Computed values

HfTa<sub>2</sub>SiC<sub>4</sub> in R3m, rhombohedral by rVV10 (remark: doubtful: the average over energy may be far from the value at the Fermi level itself, and can even change the other way) => D(E) averaged from about 0.2 eV below to about 0.2 eV above E<sub>F</sub> 0.182 states/eV per atom
Cd4MgIn3 in R-3m by PBEsol => D(E) averaged from about 0.2 eV below to about 0.2 eV above E<sub>F</sub> 0.397 states/eV per atom, single-crystal elastic constant C11 47.92 GPa, single-crystal elastic constant C12 45.41 GPa, single-crystal elastic constant C13 42.93 GPa, single-crystal elastic constant C33 57.97 GPa, single-crystal elastic constant C44 -1.68 GPa
Cr<sub>2</sub>C in I4/mcm, tetragonal by WC => D(E) averaged from about 0.2 eV below to about 0.2 eV above E<sub>F</sub> 0.880 states/eV per atom
SrZnSi in P-6m2, hexagonal, on the lattice of LaZnSi by r2SCAN => D(E) averaged from about 0.2 eV below to about 0.2 eV above E<sub>F</sub> 0.305 states/eV per atom, Fermi velocity averaged over the Fermi surface 3.938 10⁵ m/s, polycrystalline shear modulus in the Voigt-Reuss-Hill approximation 47.79 GPa, polycrystalline Young's modulus (Hill) 116.1 GPa, single-crystal elastic constant C11 153.2 GPa, single-crystal elastic constant C12 34.15 GPa
CdZrCu4 in F-43m by r2SCAN => D(E) averaged from about 0.2 eV below to about 0.2 eV above E<sub>F</sub> 0.210 states/eV per atom
TaMoN<sub>2</sub> in P-6m2, hexagonal by TM => D(E) averaged from about 0.2 eV below to about 0.2 eV above E<sub>F</sub> 0.466 states/eV per atom, Fermi velocity averaged over the Fermi surface 4.657 10⁵ m/s
CuAg<sub>3</sub>Au<sub>3</sub>In<sub>3</sub> in P3m1, trigonal by PBEsol => D(E) averaged from about 0.2 eV below to about 0.2 eV above E<sub>F</sub> 0.349 states/eV per atom
Ti<sub>2</sub>VMo<sub>2</sub> in R-3m, rhombohedral, at 6 GPa by PBEsol => D(E) averaged from about 0.2 eV below to about 0.2 eV above E<sub>F</sub> 1.226 states/eV per atom
B2 CoSi, +1.6% uniaxial strain along [001] by N12 => D(E) averaged from about 0.2 eV below to about 0.2 eV above E<sub>F</sub> 0.871 states/eV per atom, Fermi velocity averaged over the Fermi surface 2.724 10⁵ m/s, spin polarization around the Fermi energy -48.70 %, maximum site-projected spin moment 0.454 μB, strain energy per atom -1.423 meV/atom, stress along the uniaxial loading direction (positive for tension) -1.129 GPa
FeNiAs in P-62m, hexagonal, spins 120° order by PBEsol => D(E) averaged from about 0.2 eV below to about 0.2 eV above E<sub>F</sub> 0.750 states/eV per atom, maximum site-projected spin moment 1.888 μB, energy difference E − E(ferromagnetic start) 21.06 meV per Fe atom
In<sub>2</sub>CaGe in Fm-3m, cubic, on the lattice of Li2CaGe by SCAN => D(E) averaged from about 0.2 eV below to about 0.2 eV above E<sub>F</sub> 0.370 states/eV per atom, Fermi velocity averaged over the Fermi surface 10.10 10⁵ m/s
ZrTa2WC4 in C2/m by PBEsol => D(E) averaged from about 0.2 eV below to about 0.2 eV above E<sub>F</sub> 0.367 states/eV per atom
Mo<sub>3</sub>TaC<sub>2</sub>N<sub>2</sub> in R-3m, rhombohedral by r2SCAN => D(E) averaged from about 0.2 eV below to about 0.2 eV above E<sub>F</sub> 0.531 states/eV per atom
W<sub>2</sub>Ta<sub>3</sub>Ni in P4/mmm, tetragonal, +4.5% shear strain between [001] and [100] by LDA => D(E) averaged from about 0.2 eV below to about 0.2 eV above E<sub>F</sub> 0.919 states/eV per atom, strain energy per atom 7.758 meV/atom, stress in shear 3.596 GPa
In3Al2P5 in C2/m, +2.4% biaxial strain in the (001) plane by HSE06 => D(E) averaged from about 0.2 eV below to about 0.2 eV above E<sub>F</sub> 0.360 states/eV per atom
CoNi in P4/nmm, tetragonal by PBEsol => D(E) averaged from about 0.2 eV below to about 0.2 eV above E<sub>F</sub> 1.141 states/eV per atom, Fermi velocity averaged over the Fermi surface 2.921 10⁵ m/s, spin polarization around the Fermi energy -71.63 %, maximum site-projected spin moment 1.646 μB; vs experimental value: CoNi (alloy, Fm-3m): ordered moment 1.8 μB (for Co, neutron diffuse scattering)
Ta3Ni in Cmmm, at 8 GPa by PBEsol => D(E) averaged from about 0.2 eV below to about 0.2 eV above E<sub>F</sub> 0.920 states/eV per atom, Fermi velocity averaged over the Fermi surface 4.071 10⁵ m/s
MnB2 in P6/mmm by WC (remark: not the ground state) => D(E) averaged from about 0.2 eV below to about 0.2 eV above E<sub>F</sub> 0.308 states/eV per atom, Fermi velocity averaged over the Fermi surface 5.038 10⁵ m/s, spin polarization around the Fermi energy -1.32 %, maximum site-projected spin moment 1.741 μB; vs experimental value: ordered moment 2.6 μB (for Mn, 77 K)
PdPt<sub>2</sub>Si<sub>4</sub> in R-3m, rhombohedral, -1.6% biaxial strain in the (0001) plane by r2SCAN => D(E) averaged from about 0.2 eV below to about 0.2 eV above E<sub>F</sub> 0.311 states/eV per atom, strain energy per atom 8.330 meV/atom, average in-plane stress (tensile positive) -5.281 GPa
As<sub>2</sub>Se<sub>5</sub> in C2/m, monoclinic, on the lattice of As2Te5 by HSE06+D3(BJ) => D(E) averaged from about 0.2 eV below to about 0.2 eV above E<sub>F</sub> 0.184 states/eV per atom
1T-NbSe<sub>2</sub>, -2.4% uniaxial strain along [11-20] by N12-SX => D(E) averaged from about 0.2 eV below to about 0.2 eV above E<sub>F</sub> 0.410 states/eV per atom, Fermi velocity averaged over the Fermi surface 6.573 10⁵ m/s
CaTiN<sub>2</sub> in I4<sub>1</sub>/amd, tetragonal by r2SCAN => D(E) averaged from about 0.2 eV below to about 0.2 eV above E<sub>F</sub> 0.028 states/eV per atom
Ti<sub>4</sub>AuC<sub>2</sub>As in P-6m2, hexagonal by vdW-DF2 => D(E) averaged from about 0.2 eV below to about 0.2 eV above E<sub>F</sub> 0.771 states/eV per atom
Ca<sub>2</sub>Au<sub>2</sub>Ga<sub>3</sub>Al in Cm, monoclinic, +3.6% uniaxial strain along [100], other dimensions held by r2SCAN => D(E) averaged from about 0.2 eV below to about 0.2 eV above E<sub>F</sub> 0.280 states/eV per atom, strain energy per atom 9.406 meV/atom, stress along the uniaxial loading direction (positive for tension) 4.185 GPa
Ag<sub>7</sub>Al<sub>3</sub> in C2/m, monoclinic, +2.25% shear strain between [001] and [010] by LDA (remark: doubtful) => D(E) averaged from about 0.2 eV below to about 0.2 eV above E<sub>F</sub> 0.241 states/eV per atom
Mn2IrRu2PtAl2 in P-4m2, on the lattice of Mn2IrCo2PtAl2 by HSEsol => D(E) averaged from about 0.2 eV below to about 0.2 eV above E<sub>F</sub> 0.474 states/eV per atom, spin polarization around the Fermi energy 72.45 %, maximum site-projected spin moment 3.868 μB
CrCoGe in P63/mmc by WC => D(E) averaged from about 0.2 eV below to about 0.2 eV above E<sub>F</sub> 0.919 states/eV per atom, spin polarization around the Fermi energy 23.96 %, maximum site-projected spin moment 1.688 μB
Fe in Fm-3m, cubic, +1% uniaxial strain along [111] by rMS-RPBEl => D(E) averaged from about 0.2 eV below to about 0.2 eV above E<sub>F</sub> 0.975 states/eV per atom, Fermi velocity averaged over the Fermi surface 3.832 10⁵ m/s, spin polarization around the Fermi energy -68.63 %
HfCr<sub>3</sub>C<sub>2</sub>N<sub>2</sub> in R-3m, rhombohedral by r2SCAN (remark: not the ground state) => D(E) averaged from about 0.2 eV below to about 0.2 eV above E<sub>F</sub> 0.537 states/eV per atom, spin polarization around the Fermi energy 83.13 %, maximum site-projected spin moment 2.583 μB
Ta<sub>2</sub>Al<sub>3</sub> in I4/mmm, tetragonal by PBEsol => D(E) averaged from about 0.2 eV below to about 0.2 eV above E<sub>F</sub> 0.760 states/eV per atom
TiRh<sub>7</sub> in Fm-3m, cubic, +2% biaxial strain in the (110) plane, other dimensions held by HSE06 (remark: doubtful: the k-mesh, or the interpolation on it, may be too coarse) => D(E) averaged from about 0.2 eV below to about 0.2 eV above E<sub>F</sub> 0.847 states/eV per atom
ZrNi<sub>6</sub>Zn in P-6m2, hexagonal by HISS => D(E) averaged from about 0.2 eV below to about 0.2 eV above E<sub>F</sub> 0.230 states/eV per atom, spin polarization around the Fermi energy 35.08 %, maximum site-projected spin moment 0.852 μB